DFT results

compound	space group	case	theory	atomic volume [Å³/atom]	measured
cubic lithium iodide	-	-	DFT-PBEsol	26	volume 27.00 Å³/atom (diffraction)
ordered Ga0.75Al0.25N	P-43m	uniaxial strain ∥ [111]: -1%	DFT-PBE	11	-
ordered Sc0.6In0.4N	I4/mmm	-	DFT-PBE	12	-
zinc oxide (ZnO)	F-43m	-	PBEsol+D3	12	ZnO (P63mc): volume 11.90 Å³/atom (298 K, diffraction)
TiSi2O6	C2	-2% biaxial strain in the (001) plane	CHGNet 0.3.0 (machine-learned potential)	16	-
rhombohedral BTO	-	-	DFT-PBE	14	volume 12.84 Å³/atom (diffraction)
TaNbTe5	Pm	at 6 GPa	DFT-PBE	31	-
lead(II) sulfide (PbS)	P6_3mc	-	vdW-DF2	31	PbS (Fm-3m): volume 25.91 Å³/atom (150 K, diffraction)